Formula  Space group  System  experiment  Functional  Result
ZrTiO4  I-4m2  -  ZrTiO4 (alloy, Pbcn): band gap = 3.65 eV (diffuse reflectance at room temperature)  DFT-HSE06  theoretical minimum vertical band gap 3.903 eV
TaW2MoS8  P3m1  +1.5% uniaxial strain along [1-100]  -  PBE+D3(BJ)  DOS within ~0.4 eV of EF 0.173 states/eV per atom; strain energy per atom 2.555 meV/atom; applied uniaxial stress (σ > 0 for tension) 3.168 GPa